First-principles data

compound, space group, system, experiment, functional, remark, result
B1 ZnSe, -, -, -, r2SCAN+D3(BJ), doubtful, density of electronic states g(E) within roughly 0.2 eV on either side of the Fermi level 0.180 states/eV per atom
rock-salt LiF, -, [001] axis strained uniaxially by +3%, "unstrained LiF (rock-salt, Fm-3m): density 2.6 g/cm³", PBEsol, -, density ρ 2.645 g/cc; average nearest-neighbour interatomic distance 1.987 angstrom; minimum distance from F to its nearest neighbors 1.987 angstrom; distance from fluorine to the furthest atom in its first coordination sphere 2.062 angstrom; mean transverse normal strain -0.709 %
zinc-blende CdTe, F-43m, -1.5% biaxial strain in the (110) plane, unstrained CdTe (F-43m): band gap 1.5 eV (bulk), PBEsol+D3, -, calculated minimum direct band gap 0.579 eV
tetragonal ZnNi, -, -, -, PBEsol, -, second-order elastic constant C13 157.4 GPa; second-order elastic constant C33 200.7 GPa; second-order elastic constant C44 120.6 GPa; ν_H 0.320; longitudinal sound velocity v_l (polycrystalline) 5.454 km/s; shear sound speed (polycrystalline) 2.804 km/s
zinc-blende ZnS, F-43m, -1% uniaxial strain along [110], -, Stillinger-Weber (force field), -, strain energy 0.414 meV per atom; uniaxial normal stress (compression negative) -0.703 GPa
Al3InP2As2, #115, -, -, PBE+D3(BJ), -, atomic volume 22.7 Å3/atom
Ru2GeSi, #123, -, -, PET-OMat-S (machine-learned potential), -, lowest zone-center optical phonon frequency (negative if imaginary) 95.14 cm^-1
Sc2AsP, #123, -, -, LDA, -, calculated energy gap 0.00 eV
NiCu2Al, F-43m, -, -, r2SCAN, -, density of electronic states g(E) within roughly 0.2 eV on either side of the Fermi level 0.383 states/eV per atom; avg. Fermi velocity v_F 8.411 10⁵ m/s; orientationally averaged unscreened plasma frequency 8.006 eV; direction-averaged ρλ 6.686 10⁻¹⁶ Ω m²
AlRhRuNb, #99, -, -, PBEsol, -, bulk modulus B_0 228 GPa
zinc-blende GaN, #216, -, GaN (P63mc): volume 11.52 Å³/atom (diffraction), PBE, -, atomic volume 11.8 Å3/atom
Pd2CaSi2, #139, -, -, PBEsol, -, atomic volume 17.1 Å3/atom